SrMoFeP2 [I-4m2] by HSE06 -> calculated band gap Eg 0.00 eV
Cr8Al [I4/mmm], -1% axial strain in the [001] direction by BEEF-vdW -> average DOS within approximately ±0.2 eV of the Fermi level 0.719 states/eV per atom
BaSrAu2S2F2 [P4mm] by SevenNet-0 (machine-learned potential) -> lowest optical phonon frequency at Γ (imaginary shown as negative) -133.5 1/cm
Ba2GaTaO6 [Fm-3m] by LDA -> calculated Eg^dir 3.934 eV
AuCu3-type PuAl3 by HSE12s (remark: not the ground state) -> average volume per atom 19.3 A^3/atom
RuMo4Ni [P3m1], at 2.5 GPa by r2SCAN -> calculated band gap Eg 0.00 eV
SrCu2O3 [Pmmn], (010)-plane biaxial strain: +1.6%, cell clamped out of plane by v2-sregTM -> average DOS within approximately ±0.4 eV of the Fermi level 0.304 states/eV per atom
UAsTe [P4/nmm], +3% (001) biaxial strain by r2SCAN -> magnetic moment per atom 0.85 Bohr magnetons per atom [observed: unstrained UAsTe (I4/mmm): saturation moment per atom = 0.43 μB (magnetization)]